Simulation summary

DFT-HSE06 run on Sn2ZrTiO6 (space group P4mm) finished: theoretical band gap = 2.48 eV
PBE+D3(BJ) run on Bi3SbO4Br4 (space group I4mm) finished: theoretical band gap = 1.67 eV
DFT-HSE06 run on zinc-blende cadmium telluride (space group No. 216) finished: theoretical band gap = 1.62 eV; vs measured: band gap = 1.5 eV (bulk)
DFT-PBEsol run on Ca4PSbO (space group I4mm) finished: theoretical band gap = 1.06 eV
HSE06@PBE run on CsInSe3 (space group P21/c), (100) surface, 8.0 Å film finished: theoretical band gap = 2.75 eV
r2SCAN+D3(BJ) run on CdMgAl2Ga2O8 (space group No. 44) finished: theoretical band gap = 3.47 eV
PBE0@PBE run on Hf2SiGeO8 (space group No. 71) finished: theoretical band gap = 4.07 eV
DFT-r2SCAN run on Y3AlF12 (space group Im-3m) finished: theoretical band gap = 7.39 eV
DFT-PBEsol run on SnBiSbTe4 (space group No. 160) finished: theoretical band gap = 0.20 eV
HSE06@PBE run on zinc-blende gallium phosphide, (110) slab, 5.8 Å film finished: theoretical band gap = 1.00 eV; vs measured: bulk GaP (zincblende, F-43m): band gap = 2.25 eV (indirect)
DFT (LDA) run on Mo4Se5S3 (space group No. 8), freestanding sheet, 2 layers finished: theoretical band gap = 1.09 eV
GLLB-SC run on LiNbO3-type lithium tantalate finished: theoretical band gap = 6.37 eV; vs measured: band gap = 4.8 eV
DFT-HSE06 run on ScGaN2 (space group P3m1) finished: theoretical band gap = 3.39 eV
HSEsol run on titanium dioxide, (100) thin film, about 9 Å thick finished: theoretical band gap = 3.93 eV
DFT-PBE run on TaNbW2Si8 (space group No. 35) finished: theoretical band gap = 0.00 eV
HSE06@PBE run on NaLiNb2O6 (space group No. 146) finished: theoretical band gap = 6.05 eV
DFT-PBEsol run on TaNb2C3 (space group No. 164) finished: theoretical band gap = 0.00 eV
AM05 run on Fe2CoNi (space group No. 123), (110) slab, 4.1 Å film finished: theoretical band gap = 0.00 eV
DFT-HSE06 run on BiSbSe3 (space group No. 160), freestanding sheet, 1 layer finished: theoretical band gap = 1.21 eV
PBE0@PBE run on indium nitride, (110) thin film, about 11 Å thick finished: theoretical band gap = 1.41 eV
DFT-PBEsol run on Li2AgNbS4 (space group No. 111) finished: theoretical band gap = 2.08 eV
PBEsol+D3(BJ) run on rock-salt zinc oxide (space group No. 225), (001) slab, 10.7 Å film finished: theoretical band gap = 1.09 eV; vs measured: bulk ZnO (P63mc): band gap = 3.24 eV (powder, diffuse reflectance)
WC run on AgCu (space group R-3m), (11-20) surface, 5.5 Å film finished: theoretical band gap = 0.00 eV
HSE06@PBE run on ZB indium phosphide, (110) slab, 16.6 Å film finished: theoretical band gap = 1.66 eV; vs measured: bulk InP (F-43m): band gap = 1.35 eV (300 K)
DFT-r2SCAN run on InGaO3 (space group No. 161) finished: theoretical band gap = 2.44 eV; vs measured: InGaO3 (β-Ga2O3 type, C2/m): band gap = 3.3 eV (approximate)
HSE06@PBE run on AlBN2 (space group No. 8) finished: theoretical band gap = 3.66 eV
GLLB-SC run on Bi2Sb2SeSTe4 (space group No. 8) finished: theoretical band gap = 0.69 eV
DFT-PBE run on InAuCuSb (space group P3m1), (11-20) surface, 4.3 Å film finished: theoretical band gap = 0.00 eV
DFT-PBE run on tetratantalum hafnium pentacarbide (space group No. 12) finished: theoretical band gap = 0.00 eV
HSE06@PBE run on Li2NbBiO6 (space group No. 148), (11-20) slab, 5.2 Å film finished: theoretical band gap = 2.67 eV
DFT-PBEsol run on AgTlSe (space group No. 62), (010) slab, 6.9 Å film finished: theoretical band gap = 0.75 eV
DFT (LDA) run on Ge4STe3 (space group No. 6) (remark: doubtful: the gap is so narrow that the bands may be crossed or inverted) finished: theoretical band gap = 0.14 eV